Calculated properties

formula  space group  expt.  theory  result
MgMn3TiO8  P1, no. 1  -  HSE06 hybrid DFT  maximum absolute local magnetic moment on Mn (atomic-sphere integration) 3.29 Bohr magnetons
V6(P3O10)(P2O7)2  P21/m, no. 11  -  HSE06 hybrid DFT  maximum absolute local magnetic moment on V (atomic-sphere integration) 2.27 Bohr magnetons
NaCu2UBr8  P-1, no. 2  -  HSE06 hybrid DFT  maximum absolute local magnetic moment on U (atomic-sphere integration) 1.93 Bohr magnetons; maximum absolute local magnetic moment on Cu (atomic-sphere integration) 0.35 Bohr magnetons
TlPbFeF6  P3, no. 143  -  HSE06 hybrid DFT  maximum absolute local magnetic moment on Fe (atomic-sphere integration) 4.10 Bohr magnetons
Cd2UF8  I-42m  -  HSE06 hybrid DFT  maximum absolute local magnetic moment on U (atomic-sphere integration) 1.66 Bohr magnetons
Sr3Co3O8  Cm, no. 8  -  HSE06 hybrid DFT  maximum absolute local magnetic moment on Co (atomic-sphere integration) 2.92 Bohr magnetons; maximum absolute local magnetic moment on O (atomic-sphere integration) 0.20 Bohr magnetons
RbTlAgCl6  C2, no. 5  -  HSE06 hybrid DFT  maximum absolute local magnetic moment on Ag (atomic-sphere integration) 0.43 Bohr magnetons; maximum absolute local magnetic moment on Cl (atomic-sphere integration) 0.13 Bohr magnetons
TlSrMnCl5  C2/c, no. 15  -  HSE06 hybrid DFT  maximum absolute local magnetic moment on Mn (atomic-sphere integration) 4.36 Bohr magnetons
UPuCl6  R-3, no. 148  -  HSE06 hybrid DFT  maximum absolute local magnetic moment on Pu (atomic-sphere integration) 4.73 Bohr magnetons; maximum absolute local magnetic moment on U (atomic-sphere integration) 2.72 Bohr magnetons
SrMgCo2F8  P2/m  -  HSE06 hybrid DFT  maximum absolute local magnetic moment on Co (atomic-sphere integration) 2.65 Bohr magnetons
NaMnBr2Cl  Cmcm, no. 63  -  HSE06 hybrid DFT  maximum absolute local magnetic moment on Mn (atomic-sphere integration) 4.51 Bohr magnetons
Ba2MnSi2O7  P42/mnm, no. 136  Ba2MnSi2O7 (P-421m): ordered moment = 4.1 μB (powder, for Mn, neutron diffraction at 0.53 TN)  HSE06 hybrid DFT  maximum absolute local magnetic moment on Mn (atomic-sphere integration) 4.11 Bohr magnetons